crystal	space group	functional	atomic volume [Å³/atom]	experimental value
Rh$_2$Si$_2$U	I4/mmm	GGA-PBE	16.3	volume = 16.10 Å³/atom (diffraction)